Ca2H2BrI in P4mm by r²SCAN+D3(BJ) => energy of formation -1.55 eV per atom
aluminum monophosphide in P4_2/mnm, +0.5% (100) biaxial strain by DFT-PBEsol => calculated band gap 1.65 eV [experiment: unstrained AlP (zincblende, F-43m): band gap 2.41 eV (298 K, indirect)]
AlBe2CuS4 in I-42m by DFT-HSE06 => calculated smallest direct gap 3.497 eV
AgNiTe in F-43m by DFT-PBEsol => density of states within about 0.2 eV of the Fermi level 0.544 states/eV per atom, mean Fermi velocity 5.689 10⁵ m/s, shear modulus (Hill average) 21.14 GPa, Young's modulus (Hill average) 59.48 GPa, elastic constant C11 140.8 GPa, elastic constant C12 89.23 GPa
rhombohedral lanthanum aluminum oxide in R-3c by vdW-DF3-opt2 => volume 11.0 Å³ per atom [experiment: volume 10.85 Å³/atom (diffraction)]
CuAl2-type Ta2Ni in I4/mcm by DFT-HSE06 => density of states within about 0.2 eV of the Fermi level 0.711 states/eV per atom
Mg2ScAl3O8 in R-3m by DFT-r2SCAN => mean lattice thermal conductivity at 300 K 26.84 W/(m K), lattice thermal conductivity across the c axis at 300 K 24.29 W/(m K), lattice thermal conductivity along the c axis at 300 K 31.95 W/(m K), mean lattice thermal conductivity at 300 K with a single isotope of each element 27.09 W/(m K)
silver(I) phosphate in P-3m1, uniaxial strain ε = -0.5% along [11-20] by DFT-HSE06 => mean transverse strain 0.227 %
BrFGe in Pmn2_1 by r²SCAN+rVV10+SOC => volume 21.6 Å³ per atom
BaCaAu2Sb2 in P-3m1 by DFT-PBEsol => energy of formation -0.89 eV per atom
BaLaAgO4 in I4mm by PBEsol+D3(BJ) (remark: doubtful: it includes the strain energy of another functional's geometry) => energy of formation -2.08 eV per atom
AuCu2InSn2 in P-4m2 by BEEF-vdW => density of states within about 0.2 eV of the Fermi level 0.386 states/eV per atom
InRb2S4Sc in P-3m1 by PET-MAD-S 1.6 (machine-learned potential) => volume 24.9 Å³ per atom
CuPt-ordered In2AsSb in R3m by PET-OMAD-S (machine-learned potential) (remark: without LO-TO splitting) => top optical phonon 202 cm⁻¹
VW in Fd-3m, +1.5% biaxial strain in the (111) plane by DFT-r2SCAN => density of states within about 0.2 eV of the Fermi level 0.892 states/eV per atom, mean Fermi velocity 5.114 10⁵ m/s, energy relative to the unstrained cell 5.862 meV/atom, mean in-plane stress, positive in tension 4.434 GPa
YAuAgGa in Imm2 by r²SCAN+SOC => density of states within about 0.4 eV of the Fermi level 0.336 states/eV per atom